Simulation summary

corundum-type In2O3 (R-3c) (-3% uniaxial strain along [0001]) was studied in PBEsol, where its elastic strain energy equals 5.568 meV per atom and its uniaxial stress (tension positive) equals -4.469 GPa. Within MACE-MPA-0 (machine-learned potential), GaB2N2P (P3m1) is found to have a Hill shear modulus of 91.43 GPa, a Hill-averaged Young's modulus of 237.9 GPa, an elastic constant C11 of 303.0 GPa, an elastic constant C12 of 144.5 GPa, an elastic constant C13 of 114.5 GPa and an elastic constant C33 of 456.3 GPa. TaVO5 (I4mm) was studied in SevenNet-l3i5+D3(BJ) (machine-learned potential), where its volume equals 17.5 A^3/atom. Experiment gives TaVO5 (Pnma) a volume of 16.19 Å³/atom (diffraction). L12 Ni3Pd (non-spin-polarized) was studied in r2SCAN (remark: doubtful: the average over energy may be far from the value at the Fermi level itself, and can even change the other way), where its density of electronic states g(E) within roughly 0.2 eV on either side of the Fermi level equals 2.701 states/eV per atom. Within PBE, Ta3W2C5 (I4/mmm) (+0.8% biaxial strain in the (001) plane) is found to have a density of electronic states g(E) within roughly 0.2 eV on either side of the Fermi level of 0.371 states/eV per atom, an elastic strain energy of 3.527 meV per atom and a mean biaxial stress (tension positive) of 6.380 GPa. multilayer Ti3C2 MXene was studied in PBEsol, where its volume equals 12.0 A^3/atom. LaB6 (Pm-3m) was studied in PBE, where its density of states at the Fermi level equals 0.131 states/eV per atom. Within AM05, Ba2AlTaO6 (Fm-3m) is found to have a formation enthalpy of -3.11 eV per atom. ReTe2 (R3m) was studied in rev-vdW-DF2, where its a equals 3.699 angstrom, its unit-cell parameter c equals 19.74 angstrom, its calculated density equals 9.402 g cm⁻³, its ⟨d_NN⟩ equals 2.702 angstrom and its minimum distance from Re to any other atom equals 2.702 angstrom. When ReTe2 (orthorhombic, Pbca) is measured, the density is 9.712 g/cm³ (calculated from lattice constants). TaRhCo2 (P4/mmm) was studied in SevenNet-0 (machine-learned potential) (remark: without LO-TO splitting), where its highest Γ-point phonon frequency equals 224 cm-1. Li3Ti8O16 (P-4m2) (+3% strain along [001], no Poisson relaxation) was studied in CHGNet 0.3.0 (machine-learned potential), where its elastic strain energy equals 3.671 meV per atom and its uniaxial stress (tension positive) equals 3.350 GPa. Within MACE-MPA-0 (machine-learned potential), ordered Pd2Ge0.5Sn0.5 (P-6m2) (remark: without LO-TO splitting) is found to have a highest Γ-point phonon frequency of 210 cm-1.